DFT results

| Formula | Symmetry | System | Functional | Remark | Result | observed |
|---|---|---|---|---|---|---|
| Y<sub>3</sub>Se<sub>2</sub>S | Immm, No. 71 | - | DFT (r2SCAN) | - | ΔH<sub>f</sub> -2.1 eV/atom | - |
| Ag<sub>2</sub>S<sub>2</sub>O<sub>5</sub> | C2, No. 5 | - | r2SCAN+rVV10 | - | ΔH<sub>f</sub> -0.9 eV/atom | - |
| Y<sub>3</sub>B<sub>2</sub> | Pmma, No. 51 | - | DFT (r2SCAN) | - | calculated density 4.53 g/cm3; energy relative to the most stable decomposition products 62 meV atom⁻¹; E<sub>coh</sub> per atom 5.26 eV/atom; Fermi-level density of states 0.56 per eV per atom | - |
| SnAlNi<sub>3</sub> | Cmc2<sub>1</sub>, No. 36 | - | DFT (r2SCAN) | - | mean atomic volume 13 A^3/atom | - |
| Mg5CrAs4 | P3m1 | - | r2SCAN+rVV10 | - | maximum local moment m<sub>max</sub> 3.27 μB; μ<sub>0M</sub> 0.01 T; magnitude of the spin polarisation of the Fermi-level density of states 15 % | - |
| AlFe<sub>3</sub>Mn<sub>8</sub>Li<sub>4</sub>O<sub>16</sub> | Pmmm, No. 47 | - | r2SCAN+U | - | mean atomic volume 10 A^3/atom | - |
| Li<sub>2</sub>Hg<sub>2</sub>O<sub>4</sub> | P-1, No. 2 | - | GW (G0W0 from r2SCAN) | - | calculated VBM–CBM gap 2.3 eV | - |
| Mn<sub>4</sub>Ti<sub>5</sub> | R-3, No. 148 | double counting: fixed, bands: pbesol, kelvin: 600 | PBEsol+DMFT at 600 K with a fixed double counting, paramagnetic | - | paramagnetic DMFT band gap 0.0 eV; DFT+DMFT mass enhancement factor 1.50; Sommerfeld coefficient γ per formula unit from DMFT 48.1 mJ/(mol K²); largest persistent on-site moment along one axis in the paramagnetic DMFT solution 0.80 μB; highest DMFT-calculated instantaneous local moment along the quantization axis 2.15 μB | - |
| GeIrF<sub>8</sub> | C2, No. 5 | - | r2SCAN+rVV10 | the magnetic order is undecided | maximum local moment m<sub>max</sub> 0.44 μB; μ<sub>0M</sub> 0.00 T; magnetic energy difference ΔE = E<sub>other</sub> − E<sub>FM</sub> (lowest-energy other order) 0.0 meV per magnetic atom | - |
| Cu<sub>3</sub>AsO<sub>4</sub> | I-42m, No. 121 | - | DFT (r2SCAN) | - | ΔH<sub>f</sub> -0.7 eV/atom | - |
| NiAlGe2 | P-3m1 | - | DFT (r2SCAN) | - | ΔH<sub>f</sub> -0.3 eV/atom | - |
| WVScO<sub>7</sub> | P-1, No. 2 | - | r2SCAN+rVV10 | - | ΔH<sub>f</sub> -2.8 eV/atom | - |
| WRuNbTe<sub>6</sub> | P2<sub>1</sub>, No. 4 | - | r2SCAN+rVV10 | - | mean atomic volume 26 A^3/atom | - |
| MoNb<sub>2</sub>Te<sub>4</sub> | P2<sub>1</sub>/m, No. 11 | - | r2SCAN+rVV10 | - | mean atomic volume 26 A^3/atom | - |
| alpha-Zn<sub>3</sub>P<sub>2</sub>O<sub>8</sub> | C2/c, No. 15 | - | hybrid DFT (HSE06) | - | calculated VBM–CBM gap 5.6 eV | - |
| cubic ZrO<sub>2</sub> | - | - | r2SCAN+rVV10 | - | mean atomic volume 11 A^3/atom | volume = 11.34 Å³/atom (diffraction) |
| Ge<sub>2</sub>Sb<sub>2</sub>Te<sub>2</sub>Se<sub>3</sub> | P-3m1, No. 164 | - | vdW-DF3-opt2 | - | calculated density 6.04 g/cm3; energy relative to the most stable decomposition products 12 meV atom⁻¹; Fermi-level density of states 0.00 per eV per atom | - |
| CoZnO<sub>2</sub> | P3m1, No. 156 | - | r2SCAN+U | - | mean atomic volume 12 A^3/atom | - |
| MoHf<sub>5</sub>N<sub>6</sub> | C2/m, No. 12 | - | DFT (r2SCAN) | - | bulk modulus B 284 GPa | - |
| PtNiCo<sub>2</sub> | Cmcm, No. 63 | - | DFT (r2SCAN) | - | ΔH<sub>f</sub> -0.1 eV/atom | - |
| LiZn2ScS4 | P3m1 | - | hybrid DFT (HSE06) | - | calculated smallest direct gap 3.40 eV | - |
| NiGeO<sub>3</sub> | R-3, No. 148 | - | r2SCAN+U | - | rigidity modulus 106 GPa; Young's modulus 273 GPa | - |
| V2AgAl | P4/nmm | - | DFT (r2SCAN) | - | maximum local moment m<sub>max</sub> 1.56 μB; μ<sub>0M</sub> 0.00 T; magnitude of the spin polarisation of the Fermi-level density of states 0.00 % | - |
| Cs<sub>4</sub>PtN<sub>6</sub> | I-42d, No. 122 | - | r2SCAN+rVV10 | - | mean atomic volume 26 A^3/atom | - |
| LaYSc2O6 | P42mc | - | DFT (r2SCAN) | - | magnetization M 0.0 μB/atom | - |
| AlAgO<sub>2</sub> | I-42d, No. 122 | - | hybrid DFT (HSE06) | - | calculated smallest direct gap 2.64 eV | - |
| W<sub>3</sub>S<sub>7</sub> | P6<sub>3</sub>cm, No. 185 | - | r2SCAN+rVV10 | - | calculated density 6.24 g/cm3; energy relative to the most stable decomposition products 139 meV atom⁻¹; E<sub>coh</sub> per atom 5.36 eV/atom | - |
| CaYCo2N2 | P-4m2 | - | DFT (r2SCAN) | - | mean atomic volume 15 A^3/atom | - |
| GaCuGe<sub>2</sub>P<sub>4</sub> | Pc, No. 7 | no spin | r2SCAN+rVV10 | - | calculated density 4.36 g/cm3; E<sub>coh</sub> per atom 3.92 eV/atom | - |
| MnCo3Ni4Ge4 | P-3m1 | - | DFT (r2SCAN) | - | ΔH<sub>f</sub> -0.2 eV/atom | - |
| MoFeF<sub>6</sub> | Imma, No. 74 | transition: either | HSE06 fit to orders | - | magnetic ordering temperature T<sub>ord</sub> in the mean-field approximation (energy-mapping method, HSE06) 194 K; Weiss temperature θ from exchange constants fitted to HSE06 spin-configuration energies -363 K | - |
| Ga2HfO5 | P21/c | - | DFT (r2SCAN) | - | calculated density 7.97 g/cm3; energy relative to the most stable decomposition products 61 meV atom⁻¹; E<sub>coh</sub> per atom 5.95 eV/atom | - |